Simulation summary

| Formula | Case | measured | Functional | Remark | Average volume per atom [Å³/atom] |
|---|---|---|---|---|---|
| L12 FePt3 | -0.8% biaxial strain in the (001) plane | unstrained FePt3 (Pm-3m): volume 14.42 Å³/atom (diffraction) | MEAM (force field) | not the ground state | 14 |